Calculated properties

tetragonal V7Ag (I4/mmm, tetragonal)
functional: DFT-PBEsol
atomic volume: 13 Å3/atom

trigonal Ta2Re7 (P-3m1, trigonal)
functional: TM
atomic volume: 15 Å3/atom

antifluorite Mg2C
functional: DFT-HSE06
atomic volume: 13 Å3/atom

rocksalt CdS (Fm-3m, cubic)
functional: SCAN
atomic volume: 20 Å3/atom
experiment: CdS (F-43m): volume 24.81 Å³/atom (diffraction)